First-principles data

Compound; Space group; System; Method; Remark; Result; experiment
RuNbO4; I41md; (110) slab, 9.6-Å-thick slab; SOGGA; doubtful: it includes the strain energy of another functional's geometry; surface energy γ 1.4 J m⁻²; -
TiNbWN3; P3m1; neutral Nb-on-Ti antisite defect, 24-atom host supercell, chemical potentials taken from the elemental phases; WC; doubtful: it includes the strain energy of another functional's geometry; defect formation enthalpy ΔHf 0.9 eV; -
Na2CdSiSe4; I-42m; -; DFT-r2SCAN; -; electron effective mass 0.23 m₀; -
Cd5ZnSe6; P1; neutral missing Se atom (site 5 of 6), supercell of 24 atoms; DFT-HSE06; -; "average outward displacement of the defect's nearest neighbors -0.225 angstrom; largest atomic shift in the host crystal 0.693 angstrom"; -
ZrOTe; P4/nmm; sheet, 1-layer; rVV10; -; ΔHf -2.1 eV atom⁻¹; -
V4Rh; C2/m; (010) slab, 8.3-Å-thick slab; r2SCAN+SOC; -; electron work function 4.5 eV; -
AgSe3I; Pmna; S on the Se site (3-fold site), 1 out of 24; DFT-PBEsol; -; substitutional energy 0.0 eV; -
Rh4Ni5; I4/mmm; (100) slab, 11.6-Å-thick slab; DFT-HSE06; -; net magnetic moment μ 1.1 μ_B/atom; -
Ga3Bi; P63/mmc; (0001) surface, 6.9 Å film; DFT-PBEsol; -; computed VBM–CBM gap 0.0 eV; -
KGeF3; P21/m; (010) slab, 11.2-Å-thick slab; DFT-HSE06; -; computed direct band gap 5.630 eV; -
CaFeNiSi2; I-4m2; (100) slab, 11.6-Å-thick slab; DFT-PBEsol; -; net magnetic moment μ 0.1 μ_B/atom; -
wolframite-type MgWO4; P2/c; Se substituting for O (next to 1 W), 1 in 16; HLE17; -; "computed width of the largest electronic gap close to EF 1.944 eV; computed energy separation between the highest filled and lowest empty states 1.944 eV"; undoped MgWO4 (wolframite, monoclinic, P2/c): band gap = 4.06 eV
Pt2Ag; P21/m; (001) slab, 8.3-Å-thick slab; mBEEF; doubtful: it includes the strain energy of another functional's geometry; surface energy γ 1.3 J m⁻²; -
SrLa2; -; (110) film, approximately 8 Å thick, with Ca on the outermost Sr sites; DFT-PBEsol; -; "mean nearest-neighbour (NN) spacing 3.500 angstrom; z_max − z_min of the atomic positions 5.480 angstrom; dNN between a substituted site and the rest of the film 3.806 angstrom"; -
In4AlP4Sb; I-4m2; (100) slab, 8.4-Å-thick slab; HSEsol+SOC; -; computed VBM–CBM gap 1.1 eV; -
IrIn2BiO8; Cmmm; -; mBEEF; "not the ground state; doubtful: the k-points may have missed a band edge, or a crossing of bands"; computed energy separation between the highest filled and lowest empty states 0.092 eV; -
NbNi2Te2Se; P-1; neutral Ni-on-Se antisite defect, supercell of 36 atoms; DFT-HSE06; -; density of states within about 0.4 eV of the Fermi energy 0.326 states/eV per atom; -
SrAcO2I; I4mm; -; DFT-HSE06; -; atomic volume 26 Å³/atom; -
Sc2Te3; R-3c; (0001) slab, 13.2-Å-thick slab; LAK; doubtful: it includes the strain energy of another functional's geometry; surface energy γ 0.1 J m⁻²; -
TiAl3-type Pd3In; I4/mmm; Ni substituting for Pd (site 1 of 2), 1 in 24; DFT-HSE06; -; density of states within about 0.4 eV of the Fermi energy 0.315 states/eV per atom; -
MgZn3Cd6S2Te8; P1; -; vdW-DF2; doubtful: it includes the strain energy of another functional's geometry; ΔHf -0.5 eV atom⁻¹; -
ZrNb2N; P4/nmm; -; DFT-r2SCAN; -; density of states within about 0.2 eV of the Fermi energy 0.679 states/eV per atom; -
YRe4Si2; P42/mnm; Ge on the Si site, 1 out of 8; DFT-HSE06; -; substitutional energy 0.8 eV; -
LiTl2GaF6; P-3m1; neutral missing F atom, supercell of 30 atoms; GW (G0W0@r2SCAN); -; "computed width of the largest electronic gap close to EF 3.561 eV; computed energy separation between the highest filled and lowest empty states 2.641 eV"; -